Calculated properties

SrBr2 [R-3m]
functional: r²SCAN+rVV10
volume: 36.3 Å³/atom
measured: SrBr2 (P4/n): volume = 32.08 Å³/atom (diffraction)

PdFeCl4 [I-4], spins parallel
functional: sX-LDA
calculated band gap: 2.14 eV

TiIn2AlO6 [R3], -1% biaxial strain in the (0001) plane
functional: LAK
density of states within about 0.2 eV of the Fermi level: 0.454 states/eV per atom
spin polarisation near the Fermi level: 96.09 %
largest spin moment on one atom: 0.831 μB

K3AgH4 [Imm2]
functional: N12-SX
electron effective mass: 0.67 m_e

ordered Ga0.5Sc0.5N [P-3m1]
functional: r²SCANh
calculated band gap: 3.04 eV

BaTiO3 [Pm-3m], at 12 GPa
functional: r²SCAN+rVV10
calculated smallest direct gap: 2.324 eV
measured: BaTiO3 (Pm-3m) at ambient pressure: band gap = 3.41 eV (thermal gap from high-temperature equilibrium conductivity (above 600 C), conductivity minimum vs PO2)

CoPtNi2Ag4 [I4mm]
functional: HSE06
remark: doubtful
shear modulus (Hill average): 39.57 GPa
Young's modulus (Hill average): 106.5 GPa
elastic constant C11: 142.4 GPa
elastic constant C12: 111.1 GPa
elastic constant C13: 96.86 GPa
elastic constant C33: 143.6 GPa

RuGe2 [I4/mcm]
functional: LDA
density of states within about 0.4 eV of the Fermi level: 0.541 states/eV per atom

NiIn2SnO6 [R3]
functional: r²SCAN
calculated band gap: 1.32 eV

La4Y2Si3Se3 [C2/m]
functional: r²SCAN
density: 5.153 g/cm³
mean distance to the nearest neighbour: 2.988 Å
lattice constant a: 7.453 Å
lattice constant b: 12.88 Å
lattice constant c: 7.516 Å
β of the conventional cell: 109.6 °

Ba2SbVN4 [P4mm]
functional: r²SCAN
volume: 17.0 Å³/atom

Au7Li [I4/mmm]
functional: PET-OMat-S (machine-learned potential)
elastic constant C44: 22.70 GPa
Poisson's ratio (Hill average): 0.418
longitudinal speed of sound in a polycrystal: 2.927 km/s
transverse speed of sound in a polycrystal: 1.097 km/s
elastic Debye temperature: 143.0 K

C40 CrSi2
functional: PBEsol+DMFT
largest lasting moment of a d shell in the paramagnet: 0.042 μB
largest instantaneous moment of a d shell: 1.801 μB

Co5Al3 [P3m1], on the lattice of Cu5Al3
functional: HISS
magnetic moment: 1.18 μB/atom

Ag2CdSiSSe3 [Cm]
functional: LDA
remark: doubtful: it includes the strain energy of another functional's geometry
formation energy: -0.30 eV/atom

Sr2CaNbO6 [C2/m]
functional: r²SCAN
calculated band gap: 0.00 eV

NbW [I41/amd]
functional: vdW-DF3-opt2
density of states within about 0.4 eV of the Fermi level: 0.700 states/eV per atom

Rh [R-3m], at 1.5 GPa
functional: r²SCAN
lattice constant a: 2.689 Å
lattice constant c: 19.73 Å
density: 12.45 g/cm³
mean distance to the nearest neighbour: 2.677 Å
shortest distance from Rh to its first shell of neighbours: 2.677 Å
longest distance from Rh to its first shell of neighbours: 2.706 Å
measured: Rh (Fm-3m) at ambient pressure: density = 12.44 g/cm³ (298 K)

Zr12In2BiAs [Fm-3]
functional: r²SCAN
remark: doubtful: the average over energy may be far from the value at the Fermi level itself, and can even change the other way
density of states within about 0.4 eV of the Fermi level: 1.087 states/eV per atom

In2S [C2/m]
functional: WC
density of states within about 0.2 eV of the Fermi level: 0.208 states/eV per atom

BiAlBr6 [R-3]
functional: TASK
remark: doubtful
hole mass (harmonic mean over directions): 1.244 m_e

ZnHgAs2P2 [C2], C2 order with 50% unlike pairs
functional: r²SCAN
calculated band gap: 0.00 eV

Hf4CO [Cmmm]
functional: SevenNet-0 (machine-learned potential)
remark: without LO-TO splitting
highest zone-center phonon: 497 cm-1

ordered BeS0.5Se0.5 [I-42d]
functional: r²SCAN
volume: 15.8 Å³/atom